crystal  space group  case  expt.  method  remark  result
Mg3(BO3)2  Pnnm  -  a = 4.497, b = 5.398, c = 8.416 Å (diffraction, on the paper's own axes)  r2SCAN  -  unit cell dimension a 4.499 Å; lattice parameter b 5.390 Å; length of lattice vector c 8.411 Å
rock-salt lead telluride  Fm-3m  after r2SCAN+rVV10 structural relaxation  band gap 0.31 eV (direct)  G0W0 from HSE06  -  theoretical band gap 1.29 eV
monoclinic gallium oxide  -  -  -  rev-vdW-DF2  -  elastic modulus C33 313 GPa; elastic modulus C44 48.9 GPa; elastic modulus C66 89.8 GPa
α-Fe2O3  R-3c  -  shear modulus 91 GPa (hematite, 298 K), Young's modulus 228 GPa (298 K), Poisson's ratio 0.318 (hematite, sample density 5.007 g/cm3, from sound velocities), C11 355.9 GPa (single crystal, 298 K, ultrasonic)  AM05  -  shear modulus (isotropic average) 74.8 GPa; Young's modulus (isotropic average) 196 GPa; isotropic Poisson's ratio 0.307; elastic modulus C11 278 GPa; elastic modulus C12 123 GPa; elastic modulus C13 111 GPa
lanthanum cobalt germanide (LaCoGe₃)  I4mm  -  -  AM05  -  ΔHf -0.68 eV/atom
hexagonal graphite (carbon)  -  -  a = 2.47, c = 6.724 Å (2H graphite, X-ray powder diffraction)  r2SCAN+D3  -  unit cell dimension a 2.455 Å; length of lattice vector c 6.732 Å
wurtzite cadmium selenide  P6₃mc  -  -  PBE+D3  without LO-TO splitting  ω_max(Γ) 185 cm-1
A7 antimony  -  -  bulk modulus 38.3 GPa (measurement temperature between 1 and 300 K)  vdW-DF3-opt2, Reuss's bound, as under hydrostatic pressure  -  B0 36 GPa
CsCl-type ZrRu  -  -  -  HSEsol  -  net magnetization 0.00 Bohr magnetons per atom
strontium bismuth oxide (SrBi₂O₆)  P-31m  -  -  optB88-vdW  -  theoretical smallest valence-to-conduction band separation at the same k-point 1.37 eV
MgNi3C  Pm-3m  -  -  BLYP  -  V/N 11.6 Å^3/atom
cubic CoSe2  Pa-3  -  Debye temperature 345 K (calorimetric, low-temperature specific heat)  OFR2  -  longitudinal acoustic velocity (vL) 5.19 km/s; shear sound velocity 3.01 km/s; Debye temp. 392 K
inverse spinel CuFe2O4  Imma  -  CuFe2O4 (phase not stated): static permittivity 9.29 (298 K, at 6.6 cm wavelength, quenched from 1000 °C)  r2SCAN+D4, with HSE06's ε∞  -  static dielectric constant ε0 18.9
D019 YAl3  P63/mmc  -  a = 6.276, c = 4.582 Å (Ni3Sn type, single crystal, X-ray diffraction)  vdW-DF3-opt2  -  unit cell dimension a 6.283 Å; length of lattice vector c 4.557 Å
RbPSe₆  Pca2₁  -  volume 28.92 Å³/atom (293 K, diffraction)  r2SCAN  -  V/N 30.6 Å^3/atom
CaCl2-type calcium bromide  Pnnm  -  formation enthalpy -682.8 kJ/mol  LAK  -  ΔHf -2.28 eV/atom
AuIn2  Fm-3m  -  a = 6.5 Å (C1 (fluorite or antifluorite type))  r2SCANh  -  unit cell dimension a 6.545 Å
dicalcium germanide  Pnma  -  -  OFR2  -  ΔHf -0.67 eV/atom
orpiment (arsenic trisulfide)  P2₁/c  after r2SCAN+rVV10 structural relaxation  As2S3 (phase not stated): smallest direct gap 2.9 eV (single crystal, optical absorption and reflectivity)  QSGW  -  theoretical smallest valence-to-conduction band separation at the same k-point 3.61 eV
hexagonal perovskite Ba₅Nb₄O₁₅  -  geometry: r2SCAN  band gap 3.91 eV (powder, diffuse reflectance onset)  HISS  -  theoretical band gap 4.80 eV
α-nickel(II) sulfide  -  -  -  r2SCAN+D4  -  shear modulus (isotropic average) 52.7 GPa; Young's modulus (isotropic average) 138 GPa; isotropic Poisson's ratio 0.306; elastic modulus C11 199 GPa; elastic modulus C12 82.9 GPa; elastic modulus C13 77.8 GPa
defect chalcopyrite cadmium thiogallate  -  -  -  r2SCAN  -  cohesive energy 3.48 eV/atom
K₃Cr₂P₃S₁₂  P2₁/c  -  volume 26.15 Å³/atom (diffraction)  HSEsol  it relaxed far from the starting structure  V/N 26.7 Å^3/atom
spinel CdFe2O4  Fd-3m  -  -  r2SCAN  -  Fe spin moment 3.91 μ_B
KIn(TeO₃)₂  Pnma  -  -  rVV10  -  ΔHf -1.48 eV/atom
thallium tetrathiophosphate  Pnma  after r2SCAN+rVV10 structural relaxation  band gap 2.0 eV (from S K emission and absorption edges, error 0.2 eV, X-ray emission and absorption)  LC-ωPBE  -  theoretical band gap 6.99 eV
8H hexagonal perovskite LiBa₄Ta₃O₁₂  -  -  a = 5.802, c = 19.085 Å (8H perovskite)  PBE+D3  -  unit cell dimension a 5.797 Å; length of lattice vector c 19.136 Å
hcp rhenium  P6₃/mmc  -  cohesive energy 774 kJ/mol, or 8.02 eV per atom (sublimation enthalpy at 298 K)  r2SCAN+rVV10  -  cohesive energy 8.00 eV/atom
potassium iodide  Fm-3m  -  formation enthalpy -327.7 kJ/mol (298 K, thermochemical tables)  HSE06  -  ΔHf -1.63 eV/atom
rhombohedral praseodymium aluminate  -  -  a = 5.334, c = 12.97 Å  BLYP  -  unit cell dimension a 5.454 Å; length of lattice vector c 13.211 Å
orthorhombic CsPbBr3  Pnma  -  -  HSE06  -  elastic modulus C33 21.8 GPa; elastic modulus C44 5.4 GPa; elastic modulus C66 6.5 GPa
half-Heusler MnIrSn  -  -  -  PBE  -  ΔHf -0.10 eV/atom